Simulation summary

1. YTc4Ge2 (space group P42/mnm), (110) surface: RPBE RPBE-calculated nitrogen adsorption energy ΔE_N* -0.51 eV
2. Ca2CuSi3SrZn2 (space group Cmcm), (001) surface: LDA surface energy γ 1.16 J m⁻²
3. AlC32Si30V (space group P-43m): r2SCAN+rVV10 magnetization M 0.00 μ_B/atom
4. BaHf6S24Sb4Ta2 (space group P-31m): r2SCAN mass density 4.35 g cm⁻³, energy above the convex hull of competing phases 34 meV atom⁻¹, cohesive energy per atom 4.98 eV/atom
5. C8CdMgTe6Zr16 (space group Pm): r2SCAN mass density 6.97 g cm⁻³, cohesive energy per atom 6.18 eV/atom, density of states at the Fermi energy 0.269 per eV per atom
6. ZrRe24Ga4 (space group I-43m), face: (1 0 0): a learned potential, on slabs that it relaxed and DFT didn't mean surface energy γ of the equilibrium morphology (slabs relaxed by ML force field, not by DFT) 3.24 J m⁻², fractional contribution of the dominant facet family to the Wulff surface area, using MLFF-relaxed rather than DFT-relaxed slabs 45 %, flatness of the Wulff polyhedron based on surface slabs relaxed only with a machine-learned force field 1, equilibrium crystal shape (ECS) elongation from MLFF-relaxed slabs without DFT relaxation 1, Wulff shape sphericity (MLIP-relaxed slabs, no DFT relaxation) 0.96, Wulff area fraction of {100} from slabs relaxed with a machine-learned potential and not with DFT 45 %
7. CuF24In4Li9 (space group R-3): HSE06+D3 average volume per atom 11.2 A^3/atom
8. Al3C3Sc (space group P63/mmc): the study of doping limits (r2SCAN, against HSE06's band edges) lowest Fermi level attainable by p-type doping, referenced to the VBM -0.24 eV, E_C − E_F at the n-type doping limit -0.94 eV
9. ThCu4Ag (space group F-43m): r2SCAN compression modulus 126 GPa
10. AsSb2Sr5 (space group Pnma): r2SCAN+rVV10 shear modulus G 24 GPa, Young's modulus of elasticity 60 GPa
11. Ga2GeNi3 (space group P6/mmm): r2SCAN energy above the convex hull of competing phases 40 meV atom⁻¹, density of states at the Fermi energy 0.53 per eV per atom
12. CdMgTe2 (space group Cmmm): DD-r2SCANH with spin-orbit coupling calculated electronic band gap 2.63 eV
13. ClHoO (space group P4/nmm): HSE06 (remark: 4f levels left out) calculated E_g^dir 6.49 eV
14. B3C3LiMg (space group P6322): r2SCAN+rVV10 mass density 2.39 g cm⁻³, energy above the convex hull of competing phases 32 meV atom⁻¹, cohesive energy per atom 5.96 eV/atom
15. C2TiW (space group P63/mmc), (10-11) surface: r2SCAN surface energy γ 3.15 J m⁻²
16. CuNi2O12Sr2V3 (space group C2/c), (100) surface, on: cation: r2SCAN+U (remark: with the H2O split) adsorption energy of H2O at a cation site -2.52 eV, CO adsorption energy minus H2O adsorption energy on a metal/metalloid cation 1.35 eV
17. Fe3Sc2Si5 (space group P4/mnc), (001) surface: r2SCAN work function 4.23 eV
18. CoFeSi2 (space group Fm-3m), (110) surface: r2SCAN (remark: on (110), next to Co, Fe and Si) DFT-r2SCAN energy of side-by-side H2 dissociation products 0.08 eV
19. CoNi2 (space group Immm), interstitial H: r2SCAN (remark: in a cell of 15 atoms) H binding energy (one added atom) -0.24 eV, relaxation volume Ω_rel of an interstitial hydrogen atom 2.4 Å^3
20. PaSi4N7 (space group F-43m): r2SCAN magnetization M 0.00 μ_B/atom
21. Cu2IrO3 (space group C2/m): r2SCAN maximum on-site magnetic moment 0.74 μ_B, magnetization 0.16 T, magnitude of the spin polarization at the Fermi level 87 %, min(E_non-FM) − E_FM 16 meV per magnetic atom
22. Ga16Ir15 (space group R-3m), (0001) surface: r2SCAN surface energy γ 1.22 J m⁻²
23. W (space group P63/mmc), spin polarization neglected: r2SCAN average volume per atom 16.4 A^3/atom [experiment: W (Im-3m): volume = 15.85 Å³/atom (diffraction)]
24. As7Ga8Sb (space group F-43m), (111) surface: r2SCAN (remark: may be polar) surface energy γ 0.96 J m⁻²
25. Mg4Se3Te (space group R-3m): r2SCAN+rVV10 E_f -1.33 eV/atom
26. Ag2CuPSe4 (space group I-4), (101) surface: r2SCAN+rVV10 surface energy γ 0.37 J m⁻²
27. NiRu3 (space group P63/mmc), (10-11) surface, spin polarization neglected: r2SCAN work function 4.67 eV
28. CuLaO2 (space group P21/m), (100) surface: r2SCAN+U+rVV10 surface energy γ 0.49 J m⁻²
29. Cr17FeSi36 (space group P4/mmm), compare: mixture: LDA DFT-LDA atomic volume 11.36 A^3/atom, E_form calculated within the LDA -0.458 eV/atom, LDA max. site moment 0.70 μ_B
30. Li3LaAs2 (space group P-3m1): r2SCANh average volume per atom 19.3 A^3/atom
31. CsTi6SnBi3 (space group C2/m): a learned potential, on slabs that it relaxed and DFT didn't mean surface energy γ of the equilibrium morphology (slabs relaxed by ML force field, not by DFT) 0.34 J m⁻², fractional contribution of the dominant facet family to the Wulff surface area, using MLFF-relaxed rather than DFT-relaxed slabs 78 %, flatness of the Wulff polyhedron based on surface slabs relaxed only with a machine-learned force field 6.39, equilibrium crystal shape (ECS) elongation from MLFF-relaxed slabs without DFT relaxation 1.02, Wulff shape sphericity (MLIP-relaxed slabs, no DFT relaxation) 0.54
32. Mn3Ni3O16V4 (space group C2221), (110) surface: r2SCAN+U ionization potential 5.75 eV